DSH run on C4H5N3O2 (P1), +1.5% uniaxial strain along [100] finished: calculated smallest direct gap = 5.103 eV
AM05 run on intermetallic Ti4Mn3Rh (P4/mmm), -4.5% [110] uniaxial strain, lateral dimensions fixed finished: calculated band gap Eg = 0.0 eV
r²SCAN run on barium strontium iron oxide Ba3SrFe2O6 (C2) finished: average Fe-site bond length (4 nearest neighbors) = 1.958 Å
PET-OMAD-S (machine-learned potential) run on Mo2Al3 (I4/mmm) finished: volume per atom = 15 Å^3/atom
WC run on intermetallic Fe3Pt (P4/mmm) finished: density of states within about 0.2 eV of the Fermi energy = 0.961 states/eV per atom, near-EF spin polarization = -58.15 %, largest single-site spin moment (m_max) = 2.795 μB [measured: Fe3Pt (Pm-3m): ordered moment = 2.7 μB (for Fe)]
HSE06 run on PbGe5Se8 (C2/m) (remark: doubtful: it includes the strain energy of another functional's geometry) finished: heat of formation = -0.2 eV/atom
PBEsol run on Ge2Se3 (C2/c) finished: volume per atom = 23 Å^3/atom
PET-OMAD-S (machine-learned potential) run on intermetallic AlW4Mo5 (P4/mmm) finished: volume per atom = 15 Å^3/atom